Computed values

formula; space group; system; theory; remark; result; experimental value
PbHfSiO5; C2/c; +1.5% (100) biaxial strain; M11; -; calculated Eg (direct) 10.21 eV; -
ZnInPO; Pmc21; -; LAK; -; calculated Eg (direct) 0.305 eV; -
lead dibromide; Pnma; in the PbCl2 lattice; evGW@r2SCAN; -; calculated Eg (direct) 4.434 eV; -
YTaN2O; P4mm; at 10 GPa; HSE06; -; "calculated Eg (direct) 2.196 eV; orientationally averaged effective hole mass (harmonic average) 0.438 m0"; YTaN2O (alloy, Pnma) at ambient pressure: band gap 2.1 eV (diffuse reflectance)
C12F8N4S2; C2/m; at 3 GPa; rVV10; doubtful: the gap is so narrow that the bands may be crossed or inverted; calculated Eg (direct) 0.341 eV; -
MgZn5S4Te2; R3; -; evGW0@r2SCAN; -; "calculated Eg (direct) 2.887 eV; median photon energy of the optical transitions 6.975 eV"; -
sanmartinite (zinc tungsten oxide); -; ε_biax = +2% in the (010) plane, all other strains zero; HSE06; -; "calculated Eg (direct) 4.497 eV; mean in-plane stress (negative in compression) 6.989 GPa"; -
Cu2MgCl4; Aem2; at 2 GPa; r2SCAN0; -; calculated Eg (direct) 3.980 eV; -
SrTaNO2; Ima2; -; SCAN+rVV10; -; calculated Eg (direct) 1.234 eV; SrTaNO2 (alloy, I4/mcm): band gap 2.11 eV
CuCd2GaTe4; I-42m; -; HSE06; -; "calculated Eg (direct) 1.345 eV; G_Hill 19.25 GPa; modulus of elasticity (Hill average) 50.28 GPa; elastic modulus C11 56.47 GPa; elastic modulus C12 32.20 GPa; elastic modulus C13 36.90 GPa"; -
Ba2SbTaO6; R-3; at 6 GPa; PBEsol; -; calculated Eg (direct) 1.435 eV; -
CdAuF5; P-1; ε_biax = -2.25% in the (001) plane, all other strains zero; HSE06; -; "calculated Eg (direct) 4.529 eV; orientationally averaged effective hole mass (harmonic average) 1.882 m0"; -